Calculated properties

## InAlS3 [No. 161], ε_biax = -2% in the (0001) plane
SevenNet-0 (machine-learned potential) results
energy relative to the unstrained cell: 8.228 meV/atom
mean in-plane stress, positive in tension: -3.394 GPa

## ZrNbN2 [No. 123]
PBEsol results
remark: doubtful
mean Fermi velocity: 8.528 10⁵ m/s

## GeSiO4 [No. 5], under biaxial strain of -3.6% in the (001) plane, other dimensions fixed
rigid-ion Morse (force field) results
energy relative to the unstrained cell: 11.12 meV/atom
mean in-plane stress, positive in tension: -2.141 GPa

## RbPb2PBr2 [No. 187]
r2SCAN results
lowest optical phonon at the zone centre (negative if imaginary): 34.53 cm⁻¹

## MoTaTe4 [No. 187]
rVV10 results
formation energy: -0.20 eV/atom

## MgInGa [No. 119]
PBEsol results
density: 4.867 g/cm³
mean distance to the nearest neighbour: 2.853 Å
lattice constant a: 4.771 Å
lattice constant c: 6.260 Å
mean distance from the In site to its 6 nearest neighbours: 2.946 Å

## t-Se
r2SCAN results
density: 4.514 g/cm³
mean distance to the nearest neighbour: 2.375 Å
lattice constant c: 4.992 Å
mean distance from the Se site to its 2 nearest neighbours: 2.375 Å
experiment: density 4.79 g/cm³ (hexagonal (metallic)), a = 4.368, c = 4.958 Å (trigonal chain structure, x-ray diffraction)

## C36 NbCo2
LDA results
density of states within about 0.4 eV of the Fermi level: 1.508 states/eV per atom

## GeSb2Te4 [I-4m2]
PBEsol results
formation energy: -0.01 eV/atom
experiment: GeSb2Te4 (phase not stated): formation enthalpy -92 kJ/mol

## Nb8CN7 [No. 164]
PBE results
lattice constant a: 5.994 Å
lattice constant c: 5.533 Å
density: 8.230 g/cm³
mean distance to the nearest neighbour: 2.209 Å
shortest distance from Nb to its first shell of neighbours: 2.206 Å
longest distance from Nb to its first shell of neighbours: 2.223 Å

## PbFCl-type YOCl
PBE results
hole mass (harmonic mean over directions): 0.978 m_e

## La3Ni4Si4 [No. 71], ε_biax = -0.5% in the (001) plane
PET-MAD-S 1.6 (machine-learned potential) results
energy relative to the unstrained cell: 0.397 meV/atom
mean in-plane stress, positive in tension: -0.692 GPa

## SrCaAl2O6 [P4/mmm], at 3 GPa
PBE results
volume: 10.7 Å³/atom

## Ir5Co3Al8 [No. 38], ε_biax = +1% in the (100) plane
LDA results
longest distance from Co to its first shell of neighbours: 2.976 Å
strain normal to the (100) plane: -0.883 %

## Cd4As2Se [No. 187]
optB88-vdW results
volume: 31.0 Å³/atom

## Sr2NbRuO6 [No. 87]
r2SCAN+rVV10 results
density of states within about 0.2 eV of the Fermi level: 0.306 states/eV per atom
spin polarisation near the Fermi level: -99.83 %
largest spin moment on one atom: 0.820 μB

## MgCd2 [No. 227], in the unit cell of MgZn2
PBE results
Poisson's ratio (Hill average): 0.328
longitudinal speed of sound in a polycrystal: 6.000 km/s
transverse speed of sound in a polycrystal: 3.038 km/s
elastic Debye temperature: 396.5 K

## VWO4 [No. 7]
PBEsol results
density of states within about 0.4 eV of the Fermi level: 0.399 states/eV per atom
spin polarisation near the Fermi level: 7.13 %
largest spin moment on one atom: 1.846 μB

## P2Se5 [No. 43]
LAK results
calculated smallest direct gap: 1.095 eV

## InGa3O6 [No. 8], ε_biax = -2% in the (010) plane
PBE results
energy relative to the unstrained cell: 8.381 meV/atom
mean in-plane stress, positive in tension: -5.740 GPa

## RbPbI2Br [P4/mmm]
PBEsol results
hole mass (harmonic mean over directions): 0.119 m_e
shear modulus (Hill average): 7.36 GPa
Young's modulus (Hill average): 19.52 GPa
highest zone-centre vibration of the computed cell: 92.60 cm⁻¹

## ZrTiSi2 [No. 47], at a pressure of 12 GPa
LAK results
density of states within about 0.2 eV of the Fermi level: 0.419 states/eV per atom
mean Fermi velocity: 5.857 10⁵ m/s

## CoRuAl2 [No. 123]
PBEsol results
formation energy: -0.62 eV/atom

## A-type La2O3
r2SCANh+D4 results
calculated band gap: 5.08 eV
experiment: band gap 5.5 eV

## Ca3VRuO7 [No. 107]
r2SCAN results
largest spin moment on one atom: 0.840 μB

## Ga2PAs [P3m1], +1.6% biaxial strain in the (0001) plane
PBEsol results
lowest optical phonon at the zone centre (negative if imaginary): 64.65 cm⁻¹

## GeSi3 [No. 12]
PBE results
lattice constant a: 14.54 Å
lattice constant b: 3.895 Å
lattice constant c: 6.750 Å
density: 3.078 g/cm³
mean distance to the nearest neighbour: 2.380 Å
β of the conventional cell: 117.7 °

## TiVO3 [No. 148], ε_biax = +2% in the (0001) plane
SevenNet-0 (machine-learned potential) results
remark: not the ground state
energy relative to the unstrained cell: 5.589 meV/atom
mean in-plane stress, positive in tension: 4.211 GPa

## LuInGa2O6 [No. 146], ε_biax = +1.6% in the (0001) plane
HSE06@PBE results
calculated smallest direct gap: 4.162 eV

## anti-CdCl2-type Cs2O [No. 166], ε_biax = -1.5% in the (0001) plane
r2SCAN results
hole mass (harmonic mean over directions): 2.376 m_e

## Co2PdPtCu4 [No. 99]
LDA results
magnetic moment: 0.47 μB/atom

## ScGa3O6 [Cm], +2% biaxial strain in the (001) plane
PBEsol results
electron effective mass: 0.29 m_e